Computed values

At the GGA-PBEsol level, zirconium molybdenum oxide (ZrMoO6) (Pmm2) ((100) in-plane biaxial strain of -2%) shows a cell parameter a of 3.876 angstrom, a b-axis lattice constant of 7.614 angstrom, a c-axis length of 4.040 angstrom, a density of 3.944 g/cm^3, a nearest-neighbor distance averaged over all atoms of 1.886 angstrom and a minimum distance from Mo to its nearest neighbors of 1.733 angstrom.
At the HSEsol level, Mg5ZnSe6 (P4/mmm) shows a theoretical min. direct gap of 1.791 eV.
At the GGA-PBEsol level, HgPbSSe (R3m) shows an enthalpy of formation of -0.20 eV/atom.
At the GGA-PBE level, barium cobalt tin sulfide (BaCoSnS4) (I-4) (keeping the BaCoSnSe4 lattice) shows a nearest-neighbor distance averaged over all atoms of 2.468 angstrom and a mean S-site bond distance (CN = 2) of 2.381 angstrom.
At the r2SCAN meta-GGA level, scandium aluminum nitride (Sc5AlN6) (C2/m) (remark: doubtful) shows an electron effective mass of 0.28 m_0.
At the GGA-PBE level, strontium lead hafnium selenide (SrPbHf2Se6) (Amm2) shows a theoretical electronic band gap of 0.53 eV.
At the GGA-PBEsol level, CoCuAl5 (Cm) (+2.4% uniaxial strain along [010]) shows a volume per atom of 14.3 A^3/atom.
Measurements on Tl2Ba2CuO6 (Cmce) find a volume of 15.87 Å³/atom (diffraction). At the PET-MAD-S 1.6 (machine-learned potential) level, Tl2Ba2CuO6 (I4/mmm) shows a volume per atom of 15.9 A^3/atom.